Computed values

Crystal	Space group	System	expt.	Theory	Remark	Result
InAlSb₂	P4̄m2	pressurized to 3 GPa	-	r2SCAN meta-GGA	-	ΔV/V_0 -5.210 %
NiAgZn₅	P4/mmm	-	-	MACE-MPA-0 (machine-learned potential)	without LO-TO splitting	ω_max(Γ) 220 cm⁻¹
CaScCo₂Pb₂	P3̄m1	-	-	r2SCAN meta-GGA	-	calculated density 8.155 g/cc; nearest-neighbor distance averaged over all atoms 2.728 Å; lattice parameter along the a axis 4.398 Å; c 7.504 Å; ⟨d_NN⟩ (Co site, 7-fold coordination) 2.678 Å
Fe₂Mn₂Al	R3̄m	-	-	PET-OMat-S (machine-learned potential)	without LO-TO splitting	ω_max(Γ) 365 cm⁻¹
Ta10NiIr	P-1	-	-	optB86b-vdW	-	electronic density of states near the Fermi level (within about 0.4 eV) 0.766 states/eV per atom
CoCN₂	P6₃/mmc	-	-	rMS-RPBEl	-	mean atomic volume 9 Å³ per atom
BaSrAuBi	F4̄3m	-	-	DFT-LDA	-	theoretical band gap E_g 0.3 eV
NaTaO3	Cmmm	-	NaTaO3 (orthorhombic perovskite, Pnma): formation enthalpy -1378 kJ/mol (powder, 298 K, oxide melt solution calorimetry with thermochemical cycle)	DFT (PBEsol)	-	formation energy per atom -2.6 eV/atom
InB₂P₂Sb	P3m1	with the lattice vectors of GaB₂P₂Sb	-	PBEsol+SOC	-	electronic density of states near the Fermi level (within about 0.2 eV) 0.160 states/eV per atom
Cs₂MoF₅	P4/mmm	-	-	r2SCAN+D3(BJ)-ATM	not the ground state	total magnetic moment per atom 0.4 μB/atom
Zr₂Zn₂Sn	Cmmm	-	-	PET-OMat-S (machine-learned potential)	without LO-TO splitting	ω_max(Γ) 240 cm⁻¹
Ag8Al	I4/mmm	+3% biaxial strain in the (110) plane, other dimensions held	-	SevenNet-l3i5 (machine-learned potential)	-	lowest optical-branch frequency at the BZ center (negative for an imaginary mode) 58.87 cm⁻¹